DFT results

Task: estimate the PBEsol result for Co3PdGeSi3 (R3).
Answer: a-axis lattice constant 6.373 Å and c lattice constant 7.984 Å

Q: What does LDA give for a two-dimensional structure of FeCrBr6 (R3, No. 146) (2 monolayers) (remark: not the ground state)?
A: The ionization energy is 6.29 eV.

Q: What does PBEsol give for Zr2HfN3 (0 0 1) (Immm, No. 71) (film thickness 19.3 Å)?
A: The average nearest-neighbor distance is 2.216 Å, the distance between the top and bottom atomic planes of the slab is 17.42 Å and the minimum atomic pair distance r_min is 2.139 Å.

Task: estimate the r2SCAN result for Bi substituting for W in NbW2CN2 (P-6m2) (under -2.4% of biaxial strain in the (0001) plane (on the ordered crystal's own axes), 1 in 8) (remark: doubtful: it includes the strain energy of another functional's geometry).
Answer: energy of substitution 8.33 eV

Task: estimate the r2SCAN result for an Ag dopant on a Zn site in GaZn2CuS4 (I-42m, No. 121) (1 of 8 replaced).
Answer: energy of substitution 2.12 eV

Q: What does PBEsol give for Fe2P-type Pt2Ge (10-10) (film thickness 17.6 Å)?
A: The E_vac − E_F is 5.17 eV.

Q: What does HSE06 give for TiHf3O8 (I-42m, No. 121)?
A: The calculated E_gap is 5.10 eV.

Task: estimate the LDA (VWN) result for PtHfS2Se2 (Pm, No. 6).
Answer: direction-averaged hole mass m_h (harmonic mean) 0.778 mₑ

Task: estimate the rev-vdW-DF2 result for a P dopant on a Se site (next to 3 Sc) in Sc2Pb2Se5 (P-3m1, No. 164) (1 of 20 replaced).
Answer: a-axis lattice constant 4.056 Å, c lattice constant 16.62 Å, avg. dopant–NN distance (3 neighbors) 2.566 Å and relative change in mean atomic volume -0.561 %

Task: estimate the HSE06@PBE result for rock salt strontium selenide.
Answer: calculated E_g^dir 3.724 eV
As measured, SrSe (Fm-3m) has a smallest direct gap of 4.47 eV (NaCl structure, 2 K, at X).

Q: What does PBEsol give for AlGaScYN4 (P2/m, No. 10)?
A: The cell volume per atom is 11.4 Å3/atom.

Task: estimate the WC result for ilmenite cobalt titanate (0001) (film thickness 9.2 Å).
Answer: magnetization M 0.60 μB/atom

Task: estimate the PBEsol result for AlBN2 (11-20) (P3m1, No. 156) (film thickness 4.3 Å).
Answer: electron affinity 3.14 eV

Q: What does PBEsol give for Nb2Ta4AsPC4 (Cm, No. 8)?
A: The cell volume per atom is 13.9 Å3/atom.

Q: What does PBEsol give for ZrGeO4 (zirconium germanate) (C2/m, No. 12)?
A: The mean separation ⟨d⟩ between zirconium and its 6 closest neighbors is 2.097 Å.

Task: estimate the PBE result for WTaN2 (11-20) (P-6m2, No. 187) (film thickness 8.7 Å).
Answer: E_vac − E_F 4.45 eV

Task: estimate the RPBE result for Mg4HgTe5 (1 0 0) (I-4, No. 82) (film thickness 10.2 Å).
Answer: ionization energy 5.49 eV

Task: estimate the PBE result for HgCdAsI (11-20) (R3m, No. 160) (film thickness 6.9 Å).
Answer: average nearest-neighbor distance 2.619 Å, distance between the top and bottom atomic planes of the slab 5.160 Å and minimum atomic pair distance r_min 2.513 Å

Q: What does LDA give for a Fe dopant on a Ti site in a sheet of TiSSe (with 14.3% iron) (remark: doubtful)?
A: The electron affinity is 6.06 eV.

Task: estimate the PBE result for chalcopyrite copper gallium sulfide (1 1 0) (I-42d, No. 122) (film thickness 7.6 Å).
Answer: average nearest-neighbor distance 2.252 Å, distance between the top and bottom atomic planes of the slab 6.341 Å and minimum atomic pair distance r_min 2.194 Å

Q: What does PBE0@PBE give for the (11-20) surface plane of LiGaS2 (lithium thiogallate) (P3m1, No. 156) (film thickness 7.6 Å)?
A: The calculated E_gap is 3.86 eV.
Experimentally, bulk LiGaS2 (orthorhombic Pna21) has a band gap of 4.15 eV (single crystal, optical absorption).

Task: estimate the PBE+D3(BJ) result for P substituting for S (site 3 of 3) in Sn2S3Se (P3m1) (1 in 12) (remark: doubtful: the moment doesn't fit the electron count, so bands are partly filled on this k-mesh).
Answer: net spin magnetic moment per cell 0.561 Bohr magnetons and largest local spin magnetic moment μ_spin 0.127 Bohr magnetons

Q: What does LDA give for a S dopant on a C site (next to 2 Mo, 1 V and 3 W) in MoW2V2C3N2 (Cm, No. 8) (with 16.7% sulfur)?
A: The density of electronic states g(E) within roughly 0.4 eV on either side of the Fermi level is 0.251 states/eV per atom.

Task: estimate the PBEsol result for a (111)-oriented slab of NiSi2 (nickel disilicide) (about 12 Å thick, with vanadium in place of the outermost silicon).
Answer: density of electronic states g(E) within roughly 0.2 eV on either side of the Fermi level 0.627 states/eV per atom, spin polarisation in the vicinity of the Fermi level 77.42 % and largest local spin magnetic moment μ_spin 1.171 Bohr magnetons

Task: estimate the LDA result for RbCsH2 (R-3m, No. 166).
Answer: calculated widest band gap in the vicinity of the Fermi level 1.963 eV and calculated highest occupied to lowest unoccupied eigenvalue gap 1.963 eV

Q: What does PW91 give for a (100)-oriented slab of WTaGe2Si2 (thickness t ≈ 8 Å (ordered-cell indices), C substitution at the outermost Ge sites)?
A: The E_vac − E_F is 4.55 eV.

Q: What does GFN1-xTB (tight binding) give for B4PN3 (P-43m, No. 215) (remark: doubtful)?
A: The m_e* is 0.51 mₑ.

Q: What does PBEsol give for AlSc2 (P63/mmc, No. 194)?
A: The cell volume per atom is 20.7 Å3/atom.

Task: estimate the r2SCAN result for NbTaN (P31m, No. 157).
Answer: density of electronic states g(E) within roughly 0.4 eV on either side of the Fermi level 0.378 states/eV per atom

Task: estimate the HSE06@PBE result for cubic lead fluoride (1 1 1) (film thickness 13.6 Å).
Answer: electron affinity 2.00 eV

Task: estimate the PET-OMAD-S+D3(BJ) (machine-learned potential) result for a two-dimensional structure of rhombohedral bismuth selenide (R-3m, No. 166) (1-layer slab).
Answer: cleavage energy E_cl 0.64 J/m²

Q: What does r2SCAN give for Pb5SSe4 (Immm, No. 71)?
A: The a-axis lattice constant is 4.338 Å, the unit cell dimension b is 6.143 Å and the c lattice constant is 21.70 Å.